With DFT-PBEsol, we obtain for huebnerite MnWO4 (remark: of the electrons alone, at long wavelengths) a refraction index of 3.12 and a Δn of 0.514. In the lab, it shows a refractive index of 2.22 (huebnerite, at 589 nm) and a size of the birefringence of 0.13 (hübnerite, single crystal, at 589 nm).

Calculations on monoclinic CaCuP2O7 [P21/c, no. 14] (r2SCAN-optimized structure) with hybrid DFT (HSE06) (remark: on the structure from r²SCAN, of the electrons alone, at long wavelengths) yield a refraction index of 1.68 and a Δn of 0.0587.

Calculations on rhombohedral B4C (r2SCAN-optimized structure) with r²SCAN with independent particles and HSE06's gap, at long wavelengths yield a refraction index of 2.74 and a Δn of 0.306. Experimentally, B4C (R-3m) has a refractive index of 3.19 (at 18500 nm).

Calculations on Si with HSE06+D3 (remark: of the electrons alone, at long wavelengths) yield a refraction index of 3.33 and a Δn of 0.000. As measured, it has a refractive index of 3.4 (rounded).

Calculations on cubic Bi4Si3O12 [I-43d, no. 220] (crystal structure from r2SCAN with D4 dispersion) with DFT (r2SCAN) (remark: of the electrons alone, at long wavelengths) yield a refraction index of 1.99 and a Δn of 0.000. When Bi4Si3O12 (I-43d) is measured, the refractive index is 2.05 (eulytine, at 589 nm).

Calculations on cubic Sc2O3 [Ia-3, no. 206] (crystal structure from r2SCAN with D4 dispersion) with DFT (r2SCAN) (remark: of the electrons alone, at long wavelengths) yield a refraction index of 2.06 and a Δn of 0.000. Experimentally, it has a refractive index of 1.96 (polycrystal, at 1060 nm).

With revPBE+D3, we obtain for rock-salt AgCl [Fm-3m] (remark: of the electrons alone, at long wavelengths) a refraction index of 2.24 and a Δn of 0.000. Experimentally, AgCl (Fm-3m) has a refractive index of 2.0638 (at 600 nm, 297.05 K).

With revPBE, we obtain for tetragonal spinel LiZnNbO4 [P4322] (remark: of the electrons alone, at long wavelengths) a refraction index of 2.11 and a Δn of 0.0636.

With RPBE, we obtain for monoclinic BaCuB2O5 [C2, no. 5] (remark: of the electrons alone, at long wavelengths) a refraction index of 1.96 and a Δn of 0.547.

Calculations on Bi2MoO6 [P21/c] with RPBE (remark: it relaxed far from the starting structure; of the electrons alone, at long wavelengths) yield a refraction index of 2.04 and a Δn of 0.0385.

With hybrid DFT (HSE06), we obtain for perovskite RbMnF3 (remark: of the electrons alone, at long wavelengths) a refraction index of 1.50 and a Δn of 0.000. Experiment gives RbMnF3 (Pm-3m) a refractive index of 1.483 (powder, at 589 nm, grain immersion).

Calculations on fluorite CdF2 [Fm-3m] (on the r2SCAN structure) with r²SCAN with spin-orbit coupling, by independent particles and with the shift to HSE06's gap, at 589 nm yield a refraction index of 1.60 and a Δn of 0.000. Experimentally, it has a refractive index of 1.56 (C1 (fluorite), at 589 nm).

Calculations on B1 NaBr with hybrid DFT (HSE06) (remark: of the electrons alone, at long wavelengths) yield a refraction index of 1.64 and a Δn of 0.000. Measurements on it find a refractive index of 1.6412 (B1, at 589 nm).

Calculations on YGG (Y3Ga5O12) with r²SCAN0 (remark: of the electrons alone, at long wavelengths) yield a refraction index of 1.87 and a Δn of 0.000. When it is measured, the refractive index is 1.93 (single crystal, at 633 nm).

With r²SCAN with independent particles and G0W0's gap, at long wavelengths, we obtain for YAG (Y3Al5O12) [Ia-3d, no. 230] (r2SCAN-optimized structure) a refraction index of 1.74 and a Δn of 0.000. Experiment gives it a refractive index of 1.82 (garnet, transparent region).

With r²SCAN+U with independent particles and r²SCAN+U's gap, at 589 nm, we obtain for ilmenite CoTiO3 (cell and ions relaxed in r2SCAN+U) a refraction index of 2.54 and a Δn of 0.177.